Computed values

HSE predicts that AlP3O9 (Cc) has a theoretical band gap of 7.92 eV.

r2SCAN, at 300 K with vibrations gives Cu₈Rh (I4/mmm, no. 139) a volume at 300 K with vibrations by r2SCAN of 11.91 Å³ per atom.

r2SCAN+rVV10 predicts that AgPS₃ (110) (C2/m, no. 12) has a surface energy of 0.20 J/m².

r2SCAN+U predicts that VCaSi₂O₆ (C2/c, no. 15) has a bulk modulus of 117 GPa.

r²SCAN predicts that the (21-30) surface of Ca2Pt6Si3 (P-62m) has a surface energy of 1.34 J/m².

PBEsol+DMFT at 600 K with a fixed double counting predicts that Al₅Mn₂₄ (I4̄3m, no. 217) has a magnetic ions' share of the states at the poorer edge of the gap by DMFT, taken as 0 if there is no gap or a wide band sets it of 0.00 %.

spin-polarised G₀W₀@HSE06 predicts that MgCrVO4 (Imma) has a margin from the conduction edge up to the lowest empty d level by G0W0 from HSE06 of 0.00 eV.

r2SCAN+U predicts that V₂SiO₄ (Fd3̄m, no. 227) has a largest atomic moment of 2.14 μB, a magnetisation of 0.00 T and a lead of parallel spins over the best other order of -350 meV per magnetic atom.

r²SCAN predicts that the (100) surface of Ba3SiO5 (I4/mcm) has a surface energy of 0.78 J/m².

r2SCAN+rVV10 gives Sn₂K₂Se₅ (C2/c, no. 15) an energy of formation of -0.86 eV per atom.

HSE gives HfVO4 (P2/c) an energy of formation of -3.10 eV per atom.

r²SCAN gives Fe₁₃Mn₃ (Amm2, no. 38) a bulk modulus of 133 GPa.

r²SCAN predicts that VSnO₄ (I4₁md, no. 109) (remark: the magnetic order is undecided) has a largest atomic moment of 0.83 μB, a magnetisation of 0.18 T and a lead of parallel spins over the best other order of -2 meV per magnetic atom.

r²SCAN gives ZnSr₄ (Cmcm, no. 63) an energy of formation of -0.08 eV per atom.

r²SCAN predicts that the (001) surface of CaFe2As2 (I4/mmm) has a surface energy of 0.61 J/m².

r²SCAN gives the (001) surface of BaCaCoN2 (C2/m) a work function of 1.70 eV.

r²SCAN gives SnCuTi (P6₃mc, no. 186) a bulk modulus of 102 GPa.

r²SCAN gives IrNi₅ (C2/m, no. 12) an energy of formation of 0.01 eV per atom.

r²SCAN gives Zn₁₁Zr₃ (100) (Immm, no. 71) a surface energy of 1.57 J/m².

r²SCAN gives V₃Si₂O₈ (101̄) (P2₁/c, no. 14) a work function of 4.94 eV.

r²SCAN predicts that the (112) surface of Fe3Ni4Al (I4/mmm) has a surface energy of 2.32 J/m².

r²SCAN predicts that tetragonal rutile tin dioxide has a volume of 12.1 Å³ per atom. In experiments on SnO2 (P42/mnm), the volume is 11.92 Å³/atom (diffraction).

AFQMC on cohesion (with the RPA's size correction) predicts that CaB₂C₆ (Fmm2, no. 42) has a cohesive energy by AFQMC of 6.731 eV per atom and a share of the cohesive energy that comes from correlation of 27 %.

DFT-LDA gives AuGa (Pnma) an energy of formation of -0.26 eV per atom.